Computed values

| crystal | symmetry | experiment | theory | remark | result |
|---|---|---|---|---|---|
| Nb$_2$WSe$_4$S$_2$ | R3m | - | r2SCAN+rVV10 | metallic, and in good metals electrons carry most of the heat | bulk over shear modulus 1.72; longitudinal sound speed 3.68 km/s; transverse sound speed 2.11 km/s; mean sound speed 2.34 km/s; Debye temperature 253 K; minimum lattice thermal conductivity 0.58 W/(m K) |
| Fr$_2$KGdAt$_6$ | Fm$\bar{3}$m | - | r2SCAN+rVV10 | - | electron density of states mass 23 m_e; effective density of conduction states at 300 K 2.7e+21 per cm³; distance to the next conduction band of its spin 0.04 eV; distance to the conduction bottom of the other spin 0.70 eV; hole mass 1.4 m_e; hole density of states mass 4.9 m_e |
| Ba2Pd4SnSb3 | P-4m2 | - | r²SCAN | - | reflectance (450 nm) 25 %; reflectance (550 nm) 48 %; reflectance (633 nm) 61 %; reflectance (650 nm) 62 % |
| LaRh2Ga9 | P6/mmm | - | r²SCAN | - | interband ε2 (0.5 eV) 38; interband ε2 (0.75 eV) 27; interband ε2 (1 eV) 32; interband ε2 (1.25 eV) 36; interband ε2 (1.5 eV) 46; interband ε2 (2 eV) 37 |
| AuZr$_2$O$_2$ | I4/mmm | - | r²SCAN | - | unscreened plasma energy of free electrons 4.10 eV; least unscreened plasma energy over polarisations 2.51 eV; lowest plasmon 2.67 eV; width of clear window above plasmon 0.00 eV; plasmonic quality −ε1/ε2 at 633 nm 0.57; sunlight absorbed by an opaque piece 49 % |
| BaSrGe$_3$ | Cmmm | - | r²SCAN | - | interband ε2 (0.5 eV) 6.3; interband ε2 (0.75 eV) 7.0; interband ε2 (1 eV) 13; interband ε2 (1.25 eV) 15; interband ε2 (1.5 eV) 13; interband ε2 (2 eV) 11 |
| K$_3$Li$_2$PbF$_9$ | P$\bar{3}$m1 | - | r²SCAN | - | calculated least direct gap 2.52 eV; calculated band gap with spin-orbit coupling 2.54 eV |
| RbBaCrO4 | Pnma | - | r2SCAN+U | - | hole mass (along b) 2.3 m_e; hole mass (along c) 5.0 m_e; hole mass (along a) 7.6 m_e |
| cubic perovskite LaTiO$_3$ | - | LaTiO3 (orthorhombic, Pnma): ordered moment = 0.46 μB (for Ti) | HSE | - | sizes of the largest moments within atomic spheres (Ti) 0.60 μB |
| Cu$_3$P | P$\bar{3}$m1 | volume = 13.03 Å³/atom (diffraction) | r²SCAN | - | volume 12.4 Å³/atom |
| Fe$_4$Pd$_5$Ag | P4/mmm | - | r²SCAN | - | states at the Fermi level per eV per atom of its element (Fe 3d) 0.94; states at the Fermi level per eV per atom of its element (Pd 4d) 0.25; states at the Fermi level per eV per atom of its element (Ag 4d) 0.076 |
| Sc$_3$NiAg | Fmmm | - | r²SCAN | - | electrons per atom (filled shells, Sc 3d) 1.9; band centre from the Fermi level (filled shells, Sc 3d) -1.55 eV; electrons per atom (filled shells, Ni 3d) 8.8; band centre from the Fermi level (filled shells, Ni 3d) -2.39 eV; electrons per atom (filled shells, Ag 4d) 9.7; band centre from the Fermi level (filled shells, Ag 4d) -5.27 eV |
| AgCrP$_2$Se$_6$ | C2 | - | r2SCAN+rVV10 | - | mean Bader charge (Ag) 0.38 e; mean Bader charge (Cr) 1.24 e; mean Bader charge (P) 0.39 e; mean Bader charge (Se) -0.40 e |
| YNi$_2$Cu$_3$ | P6/mmm | - | r²SCAN | - | nearest neighbours (Cu–Cu) 2.45 Å; nearest neighbours (Ni–Cu) 2.45 Å; nearest neighbours (Y–Ni) 2.83 Å |
| Zr$_3$IrPt$_2$Al$_3$ | P$\bar{6}$2m | - | r²SCAN | - | electrons per atom (filled shells, Zr 4d) 2.9; band centre from the Fermi level (filled shells, Zr 4d) -2.46 eV; electrons per atom (filled shells, Ir 5d) 8.0; band centre from the Fermi level (filled shells, Ir 5d) -3.37 eV; electrons per atom (filled shells, Pt 5d) 8.9; band centre from the Fermi level (filled shells, Pt 5d) -4.14 eV |
| SrCo$_2$AsP | I4mm | - | r²SCAN | - | interband ε2 (3 eV) 6.1; interband ε2 (5 eV) 7.8 |
| Ti$_2$TaNbC$_4$ | P2/m | - | r²SCAN | - | bulk modulus 292 GPa |
| Mg$_2$NiGa | P6$_3$/mmc | - | r²SCAN | - | electrons per atom (filled shells, Ni 3d) 9.0; band centre from the Fermi level (filled shells, Ni 3d) -1.75 eV; electrons per atom (filled shells, Ga 4s) 1.5; band centre from the Fermi level (filled shells, Ga 4s) -6.53 eV; electrons per atom (filled shells, Ga 4p) 3.2; band centre from the Fermi level (filled shells, Ga 4p) -2.71 eV |
| Mn2B3 | Cmcm | - | r²SCAN | - | electrons per atom (filled shells, Mn 3d) 5.7; band centre from the Fermi level (filled shells, Mn 3d) -3.04 eV; electrons per atom (filled shells, B 2p) 2.7; band centre from the Fermi level (filled shells, B 2p) -5.73 eV |
| SrPd$_2$Al$_3$ | Cmcm | - | r²SCAN | - | unscreened plasma energy of free electrons 3.92 eV; least unscreened plasma energy over polarisations 3.81 eV; lowest plasmon 13.27 eV; plasmonic quality −ε1/ε2 at 633 nm 0.08; sunlight absorbed by an opaque piece 42 %; daylight through a 10 nm film 33 % |
| CsLiIrF$_6$ | P312 | - | r²SCAN | - | electron effective mass 46.00 m_e |
| Nb$_4$AuC$_2$Sb | P$\bar{6}$m2 | - | r²SCAN | - | states at the Fermi level 0.35 per eV per atom |
| Ag$_5$VS$_4$Br$_2$ | Amm2 | - | r²SCAN | - | energy above hull 17 meV/atom; cohesive energy 3.26 eV/atom; density 5.37 g/cm³ |
| SrMg$_3$In$_4$ | P4/mmm | - | r²SCAN | - | volume 25.2 Å³/atom |
| GdPd$_2$Si | Pnma | - | r²SCAN | - | volume 17.8 Å³/atom |
| Y$_3$RhPt$_2$Ga$_2$Sn | Amm2 | - | r²SCAN | - | interband ε2 (0.5 eV) 39; interband ε2 (0.75 eV) 29; interband ε2 (1 eV) 23; interband ε2 (1.25 eV) 18; interband ε2 (1.5 eV) 16; interband ε2 (2 eV) 16 |
| Li6Np2O7 | P-1 | - | r²SCAN | - | distance to the next valence band of its spin 0.00 eV |
| Nb$_5$MoSb$_2$ | P$\bar{4}$m2 | - | r²SCAN | - | field gradient Vzz (Mo) 0.92 ×10²¹ V/m²; field gradient's asymmetry (Mo) 0.00; quadrupole coupling size (Mo) 0.488 MHz; highest NQR line (Mo) 0.146 MHz; field gradient Vzz (Sb) 2.42 ×10²¹ V/m²; field gradient's asymmetry (Sb) 0.58 |
| potassium hexachlororuthenate(IV) | C2/m | - | r2SCAN+rVV10 shifted to the HSE06 gap | - | refractive index at 589 nm (along b) 2.04; refractive index at 589 nm (at 44° from c) 2.04; refractive index at 589 nm (at 30° from a) 2.20 |
| LiYBr$_4$ | P2/m | - | r2SCAN+rVV10 | - | electron mass within layers 0.82 m_e; electron density of states mass 2.0 m_e; effective density of conduction states at 300 K 6.8e+19 per cm³; distance to the next conduction band 1.40 eV; hole mass 1.7 m_e; hole mass within layers 3.2 m_e |
| Cs2MnFe(CN)6 | Fm-3m | - | r²SCAN | - | magnetisation 0.20 T |
| YMg11Ni | C2/m | - | r²SCAN | - | interband ε2 (3 eV) 7.9; interband ε2 (5 eV) 1.8 |